monoclinic gallium telluride [C2/m] | r²SCAN+rVV10 | energy of the cheapest swap of two unlike atoms 2.76 eV
Mn7Os3 [P21] | r2SCAN meta-GGA | energy of the cheapest swap of two unlike atoms 0.06 eV
ScGa2 [Imma] | r2SCAN meta-GGA | volume 18 Å³/atom; vs expt.: volume = 18.06 Å³/atom (diffraction)
Nb3K2Cl9 [C2/m] | HSE06 with spin-orbit coupling | theoretical band gap 1.5 eV